Calculated properties

* FeIr3Zn2 (Cmmm), (010)-oriented surface, t_film = 6.3 Å: hybrid DFT (HSE06) magnetic moment 0.8 μB per atom
* CrPt3 (P63/mmc), (0001) surface, 6.7 Å film: r²SCAN+rVV10 magnetic moment 0.9 μB per atom
* IrCo (P-6m2), (11-20)-oriented surface, t_film = 7.9 Å: DFT (r2SCAN) magnetic moment 1.4 μB per atom
* GdTlSe2 (R-3m), (11-20)-oriented surface, t_film = 8.3 Å: DFT (r2SCAN) magnetic moment 1.8 μB per atom
* CrNiP (Pnma), (001) surface, 6.7 Å film: DFT (r2SCAN) (remark: not the ground state) magnetic moment 1.1 μB per atom
* Sr2FeO3 (Immm), (010) surface, 7.6 Å film: HISS magnetic moment 0.7 μB per atom
* Co3Al4 (R3m): HISS magnetic moment 0.7 μB per atom
* Nb2TiVO8 (Imm2): DFT (r2SCAN) magnetic moment 0.2 μB per atom
* MnGeTe3 (R-3), isolated sheet, 2-layer-thick film: rVV10 (remark: doubtful: this method may have relaxed the cell to another structure than the given one) magnetic moment 0.6 μB per atom
* Co2Ni3Cu2 (Cm): vdW-DF-C09 magnetic moment 0.7 μB per atom
* NiCu3Al (Cm): WC magnetic moment 0.0 μB per atom
* Mn2CoNi (I-4m2): hybrid DFT (HSE06) magnetic moment 2.5 μB per atom
* YRu2GeSi, thin film exposing the (100) face, thickness ~8 Å, Fe replacing the outermost Ru atoms: DFT (r2SCAN) magnetic moment 0.5 μB per atom
* MoTlOCl4 (C2), isolated sheet, 1-layer: rVV10 magnetic moment 0.1 μB per atom
* NpO2F2 (R-3m): rev-vdW-DF2 magnetic moment 0.2 μB per atom
* D03 Fe3Ge: MS2 (remark: doubtful: the cells may be in different spin or electronic states, so their differences needn't come from the stated change) magnetic moment 1.5 μB per atom; vs measured: saturation moment per atom = 1.323 μB (saturation magnetisation)
* FeF2 (Pbcn), (010)-oriented surface, t_film = 11.5 Å: BEEF-vdW (remark: not the ground state) magnetic moment 1.3 μB per atom
* FeB2 (P63/mmc), (10-10)-oriented surface, t_film = 4.8 Å: PBEsol+SOC magnetic moment 0.2 μB per atom
* CoPt2 (P-62m), (10-10) surface, 6.3 Å film: DFT-PBEsol magnetic moment 1.0 μB per atom
* pyroxene SrCoGe2O6: DFT (r2SCAN) magnetic moment 0.3 μB per atom
* CrPt (P4/mmm), (101)-oriented surface, t_film = 10.8 Å: DFT-PBEsol (remark: not the ground state; doubtful) magnetic moment 0.3 μB per atom
* Tl2RuCl2Br4 (C2/m), (110)-oriented surface, t_film = 22.6 Å: DFT-PBEsol magnetic moment 0.2 μB per atom
* TiCo4Ge6 (I-42m), (100)-oriented surface, t_film = 9.1 Å: DFT (r2SCAN) magnetic moment 0.3 μB per atom
* Ta2MnFe (Fm-3m), (110) surface, 4.3 Å film: LDA (VWN) magnetic moment 0.2 μB per atom
* MnFe3 (P63/mmc), (0001)-oriented surface, t_film = 7.8 Å: hybrid DFT (HSE06) magnetic moment 3.3 μB per atom
* V2S3 (R-3c), (10-11)-oriented surface, t_film = 4.6 Å: TM magnetic moment 0.3 μB per atom
* Co2Pd3Ni4 (C2/m): DFT-PBEsol magnetic moment 0.8 μB per atom
* MnFe3PtNi3 (Imm2), (100)-oriented surface, t_film = 8.9 Å: hybrid DFT (HSE06) magnetic moment 2.1 μB per atom
* MnFeHfSi2 (I-4m2): DFT (LDA) magnetic moment 0.6 μB per atom
* Mo6CoRh (Pm-3): BLYP magnetic moment 0.2 μB per atom
* MnFeAu8Zn6 (I4/mmm): DFT (r2SCAN) magnetic moment 0.5 μB per atom
* NiCu (C2/m), (001)-oriented surface, t_film = 15.4 Å: DFT (r2SCAN) magnetic moment 0.2 μB per atom